Hf₂Ti₂NbN₅ [No. 44] was studied in DFT-PBEsol, where its calculated density equals 9.777 g/cm³, its mean NN distance equals 2.166 Å, its lattice parameter along the a axis equals 3.091 Å, its cell length b equals 4.372 Å, its unit-cell parameter c equals 15.48 Å and its average Nb-site bond length (6 nearest neighbors) equals 2.202 Å. Within rev-vdW-DF2, NbPF [No. 187] is found to have a calculated density of 5.014 g/cm³, a mean NN distance of 2.421 Å, a lattice parameter along the a axis of 2.915 Å, a unit-cell parameter c of 12.86 Å and a first-shell ⟨d⟩ at the Nb site of 2.586 Å. ordered Hg₀.₅Mg₀.₅Se₀.₂₅S₀.₂₅Te₀.₅ [No. 25] was studied in DFT (LDA), where its calculated density equals 5.896 g/cm³, its mean NN distance equals 2.586 Å, its lattice parameter along the a axis equals 4.364 Å, its cell length b equals 17.59 Å, its unit-cell parameter c equals 5.989 Å and its average Mg-site bond length (4 nearest neighbors) equals 2.625 Å. Within DFT-PBE, La₂FeAl₃ [No. 166] is found to have a calculated density of 5.383 g/cm³, a mean NN distance of 2.963 Å, a lattice parameter along the a axis of 5.696 Å, a unit-cell parameter c of 13.65 Å and an average La-site bond length (16 nearest neighbors) of 3.353 Å. Within DFT-PBE, MnPdNi2 [P4mm] is found to have a calculated density of 8.991 g/cm³, a mean NN distance of 2.550 Å, a lattice parameter along the a axis of 2.782 Å, a unit-cell parameter c of 13.30 Å and a first-shell ⟨d⟩ at the Ni site of 2.633 Å. WZrSe₂Te₂ [No. 156] was studied in rVV10, where its calculated density equals 7.267 g/cm³, its mean NN distance equals 2.723 Å, its lattice parameter along the a axis equals 3.646 Å, its unit-cell parameter c equals 13.66 Å and its average Zr-site bond length (6 nearest neighbors) equals 2.807 Å. ordered Ba₀.₅Ca₀.₅HfO₃ [No. 225] was studied in DFT-PBE, where its calculated density equals 7.312 g/cm³, its mean NN distance equals 2.248 Å, its lattice parameter along the a axis equals 8.304 Å and its average Hf-site bond length (6 nearest neighbors) equals 2.076 Å. Within DFT-PBEsol, SrTiNi2Bi2 [R3m] is found to have a calculated density of 8.448 g/cm³, a mean NN distance of 2.573 Å, a lattice parameter along the a axis of 4.371 Å, a unit-cell parameter c of 23.91 Å and a first-shell ⟨d⟩ at the Bi site of 2.622 Å. TaMoS₂Se₂ [No. 156] was studied in PBE+D3(BJ), where its calculated density equals 7.162 g/cm³, its mean NN distance equals 2.477 Å, its lattice parameter along the a axis equals 3.290 Å, its unit-cell parameter c equals 12.34 Å and its average Mo-site bond length (6 nearest neighbors) equals 2.479 Å. Within DFT-PBEsol, LiScCo₄Se₈ [No. 216] is found to have a calculated density of 5.782 g/cm³, a mean NN distance of 2.389 Å, a lattice parameter along the a axis of 10.18 Å and an average Sc-site bond length (4 nearest neighbors) of 2.515 Å. Within DFT-PBE, NbCoB [No. 189] is found to have a calculated density of 8.200 g/cm³, a mean NN distance of 2.280 Å and an average Co-site bond length (12 nearest neighbors) of 2.480 Å. ZrMnC [No. 119] was studied in DFT-PBEsol, where its calculated density equals 6.645 g/cm³, its mean NN distance equals 2.055 Å, its lattice parameter along the a axis equals 4.347 Å, its unit-cell parameter c equals 8.366 Å and its average Zr-site bond length (3 nearest neighbors) equals 2.169 Å. Within DFT-PBEsol, ordered Ta₀.₅Nb₀.₅C [No. 187] is found to have a calculated density of 11.29 g/cm³, a mean NN distance of 2.221 Å, a lattice parameter along the a axis of 3.087 Å, a unit-cell parameter c of 5.310 Å and an average C-site bond length (6 nearest neighbors) of 2.222 Å. Within DFT-PBEsol, Zn3SSe2 [P-3m1] is found to have a calculated density of 6.106 g/cm³, a mean NN distance of 2.579 Å, a lattice parameter along the a axis of 3.659 Å, a unit-cell parameter c of 9.055 Å and an average Zn-site bond length (6 nearest neighbors) of 2.597 Å. Within PBE+D3(BJ), MoReS4 [P-6m2] is found to have a calculated density of 6.681 g/cm³, a mean NN distance of 2.399 Å, a lattice parameter along the a axis of 3.140 Å, a unit-cell parameter c of 11.95 Å and an average S-site bond length (3 nearest neighbors) of 2.399 Å. Mo₄InSe₈ [No. 216] was studied in DFT-PBEsol, where its calculated density equals 6.968 g/cm³, its mean NN distance equals 2.489 Å, its lattice parameter along the a axis equals 10.25 Å and its average In-site bond length (4 nearest neighbors) equals 2.528 Å. WMoS6 [P21] was studied in DFT-PBEsol, where its calculated density equals 4.008 g/cm³, its mean NN distance equals 2.177 Å, its lattice parameter along the a axis equals 5.885 Å, its cell length b equals 8.154 Å, its unit-cell parameter c equals 8.154 Å and its angle between the a and c axes of the conventional cell equals 90.17 degrees. HfO₂ [No. 154] was studied in DFT-PBEsol (remark: doubtful), where its calculated density equals 4.802 g/cm³. As measured, HfO2 (tetragonal, P42/nmc) has a density of 10 g/cm³ (high-temperature form). cubic antiperovskite Ba₃NBi was studied in DFT-r2SCAN, where its calculated density equals 6.190 g/cm³, its mean NN distance equals 3.001 Å, its lattice parameter along the a axis equals 5.543 Å and its average Ba-site bond length (2 nearest neighbors) equals 2.772 Å. ordered Mg₀.₂₅Cd₀.₅Hg₀.₂₅O [No. 160] was studied in DFT-PBEsol, where its calculated density equals 6.911 g/cm³, its mean NN distance equals 2.109 Å, its lattice parameter along the a axis equals 3.471 Å, its unit-cell parameter c equals 35.49 Å and its average Hg-site bond length (4 nearest neighbors) equals 2.245 Å. TiReS₃Se [No. 156] was studied in PBE+D3(BJ), where its calculated density equals 6.148 g/cm³, its mean NN distance equals 2.422 Å, its lattice parameter along the a axis equals 3.295 Å, its unit-cell parameter c equals 11.76 Å and its average Ti-site bond length (6 nearest neighbors) equals 2.473 Å. FePS₃ [No. 12] was studied in rev-vdW-DF2 (remark: not the ground state), where its calculated density equals 3.233 g/cm³, its mean NN distance equals 2.120 Å, its lattice parameter along the a axis equals 5.855 Å, its cell length b equals 10.30 Å, its unit-cell parameter c equals 6.532 Å and its angle between the a and c axes of the conventional cell equals 107.3 degrees. Experimentally, FePS3 (C2/m) has a density of 3.1 g/cm³ (X-ray density, X-ray diffraction) and a = 5.943, b = 10.299, c = 6.716 Å (ambient monoclinic (HP 0), 300 K, synchrotron powder XRD, on the paper's own axes). CaTaNb₂O₆ [No. 38] was studied in DFT-PBEsol, where its calculated density equals 6.758 g/cm³, its mean NN distance equals 2.016 Å, its lattice parameter along the a axis equals 2.895 Å, its cell length b equals 11.66 Å, its unit-cell parameter c equals 7.321 Å and its average Ca-site bond length (12 nearest neighbors) equals 2.730 Å. Within DFT-PBE, ordered Sc₀.₈Ga₀.₂N [No. 166] is found to have a calculated density of 4.747 g/cm³, a mean NN distance of 2.229 Å, a lattice parameter along the a axis of 3.175 Å, a unit-cell parameter c of 38.41 Å and an average Ga-site bond length (6 nearest neighbors) of 2.189 Å. Within DFT (LDA), Hg4SSe3 [Cm] is found to have a calculated density of 8.187 g/cm³, a mean NN distance of 2.578 Å, a lattice parameter along the a axis of 15.72 Å, a cell length b of 4.252 Å, a unit-cell parameter c of 7.355 Å and an angle between the a and c axes of the conventional cell of 117.9 degrees. CdMg₅S₃Te₃ [No. 156] was studied in DFT (LDA), where its calculated density equals 3.661 g/cm³, its mean NN distance equals 2.531 Å, its lattice parameter along the a axis equals 4.257 Å, its unit-cell parameter c equals 20.60 Å and its average Mg-site bond length (4 nearest neighbors) equals 2.582 Å. InNaO [No. 123] was studied in DFT-PBE, where its calculated density equals 4.883 g/cm³, its mean NN distance equals 2.302 Å, its lattice parameter along the a axis equals 3.411 Å, its unit-cell parameter c equals 4.494 Å and its average Na-site bond length (2 nearest neighbors) equals 2.412 Å. Within DFT-PBE, CoZnSn₈ [No. 21] is found to have a calculated density of 7.276 g/cm³, a mean NN distance of 2.725 Å, a lattice parameter along the a axis of 6.495 Å, a cell length b of 11.62 Å, a unit-cell parameter c of 6.497 Å and an average Co-site bond length (8 nearest neighbors) of 2.708 Å. ordered Ba₀.₅Ca₀.₅TiO₃ [No. 225] (+2.4% (001) biaxial strain) was studied in DFT-PBEsol, where its calculated density equals 4.923 g/cm³, its mean NN distance equals 2.133 Å, its shortest bond length from Ba to its first coordination sphere equals 2.786 Å, its distance from barium to the furthest atom in its first coordination sphere equals 2.838 Å and its strain component in the direction normal to (001) equals -1.413 %. CuAl₃ [No. 221] was studied in DFT-PBE, where its calculated density equals 3.939 g/cm³, its mean NN distance equals 2.782 Å, its lattice parameter along the a axis equals 3.934 Å and its minimum Cu–neighbor distance d_min equals 2.782 Å. Within DFT-PBE, GeTiSe₄ [No. 65] is found to have a calculated density of 5.091 g/cm³, a mean NN distance of 2.541 Å, a lattice parameter along the a axis of 8.543 Å, a cell length b of 8.771 Å, a unit-cell parameter c of 3.799 Å and an average Se-site bond length (3 nearest neighbors) of 2.574 Å. Within DFT-PBEsol, Heusler TiFe₂Sn (-1% (001) biaxial strain) is found to have a calculated density of 8.805 g/cm³, a mean NN distance of 2.574 Å, a shortest bond length from Sn to its first coordination sphere of 2.574 Å, a distance from tin to the furthest atom in its first coordination sphere of 2.574 Å and a strain component in the direction normal to (001) of 0.765 %.